Within revPBE, NiPdGeSi (space group Pmm2, no. 25) is found to have a D(E) averaged from about 0.4 eV below to about 0.4 eV above EF of 0.297 states/eV per atom.

a BaCd₂SbBi(11-20) slab (space group P3m1, no. 156) (4.9 Å thick film) was studied in PBE, where its mean distance to the closest neighbouring atom equals 3.016 Å, its extent of the slab's atomic coordinates along the surface normal equals 3.143 Å and its closest atom–atom distance equals 2.856 Å.

Within PBEsol, a monoclinic copper germanium sulphide(010) slab (11.1 Å thick film) is found to have a computed Eg of 0.46 eV. When bulk Cu2GeS3 (Cc) is measured, the band gap is 1.59 eV (exciton photoluminescence).

Within LDA, a two-dimensional structure of 3R-MoSSe (space group R3m, no. 160) (1-layer) (remark: doubtful) is found to have a CBM depth below vacuum of 4.51 eV.

Al₂NiPt (space group P2₁, no. 4) was studied in r²SCAN+rVV10 (remark: doubtful), where its D(E) averaged from about 0.2 eV below to about 0.2 eV above EF equals 0.205 states/eV per atom.

a RuSc₃C₄(100) slab (space group Immm, no. 71) (8.2 Å thick film) was studied in r²SCAN, where its surface energy per unit area equals 2.27 J m⁻².

Within optB88-vdW, Sb_{Te} (site 1 of 4) in MoWTe₄ (space group P2₁/m, no. 11) (Sb doping level: 6.25%) is found to have a D(E) averaged from about 0.4 eV below to about 0.4 eV above EF of 0.322 states/eV per atom.

C substituting for N (next to 1 In and 5 Sc) in Sc3InN4 (space group P4/mmm) (1 in 16) was studied in r²SCAN+rVV10, where its ΔE_sub equals 4.07 eV.

Within HSE06, a rocksalt strontium monoxide(001) slab (10.4 Å thick film) is found to have a VBM depth below vacuum of 4.52 eV.

The (11-20) surface of InAlSb2 (space group P3m1) (8.9 Å film) was studied in HSE06@PBE, where its computed Eg equals 1.50 eV.

Within PBEsol, a (110)-oriented film of AlGaTaSc (approximately 7 Å thick, indexed in the ordered unit cell, with In on the outermost Al sites) is found to have a mean distance to the closest neighbouring atom of 2.735 Å, a vertical distance between the top and bottom atoms of 5.519 Å and a substituent–host nearest-neighbor distance in the film of 2.741 Å.

A neutral Y vacancy in YScB2O6 (space group R-3) (40-atom cell) was studied in HSE06, where its computed largest Eg near the Fermi energy equals 5.130 eV, its computed energy separation between the highest filled and lowest empty states equals 0.000 eV, its M_tot per cell equals 3 μ_B and its maximum spin magnetic moment on a single atom equals 0.342 μ_B.